First-principles data

Within MACE-MPA-0 (machine-learned potential), AlGa5P5As [Cm] (remark: without LO-TO splitting) is found to have an ω_max(Γ) of 401 cm^-1.
Within PET-MAD-S 1.6 (machine-learned potential), AlInSc2N4 [I-4m2] (remark: without LO-TO splitting) is found to have an ω_max(Γ) of 624 cm^-1.
Al2Ga3In3As8 [P3m1] was studied in PET-OMat-S (machine-learned potential) (remark: without LO-TO splitting), where its ω_max(Γ) equals 348 cm^-1.
Within PET-MAD-S 1.6 (machine-learned potential), SnSi3C2Ge2 [P3m1] (remark: without LO-TO splitting) is found to have an ω_max(Γ) of 772 cm^-1.
Within PET-OMat-S (machine-learned potential), Al3InSc2N6 [Cm] (remark: without LO-TO splitting) is found to have an ω_max(Γ) of 719 cm^-1.
Cr4C3N [Pm-3m] was studied in DFT-PBEsol (remark: not the ground state; without LO-TO splitting), where its ω_max(Γ) equals 612 cm^-1.
Hf2SrPbO6 [P4mm] was studied in SevenNet-0 (machine-learned potential) (remark: without LO-TO splitting), where its ω_max(Γ) equals 748 cm^-1.
Fe2LaSbO6 [R32] was studied in SevenNet-0 (machine-learned potential) (remark: not the ground state; without LO-TO splitting), where its ω_max(Γ) equals 583 cm^-1.
MgNiO2 [Fd-3m] was studied in MACE-MPA-0 (machine-learned potential) (remark: without LO-TO splitting), where its ω_max(Γ) equals 516 cm^-1.
Within DFT (LDA), WC-type MoP (at 2.5 GPa) (remark: without LO-TO splitting) is found to have an ω_max(Γ) of 427 cm^-1. In experiments on MoP (P-6m2) at ambient pressure, the highest zone-centre phonon is 409 cm⁻¹ (single crystal, Raman at room temperature).
rock-salt GaN [Fm-3m] was studied in MACE-MPA-0 (machine-learned potential) (remark: without LO-TO splitting), where its ω_max(Γ) equals 137 cm^-1. Experiment gives GaN (F-43m) a highest zone-centre phonon of 552 cm⁻¹.
Within MACE-MPA-0 (machine-learned potential), SnTaBa2O6 [P4/mmm] (remark: without LO-TO splitting) is found to have an ω_max(Γ) of 554 cm^-1.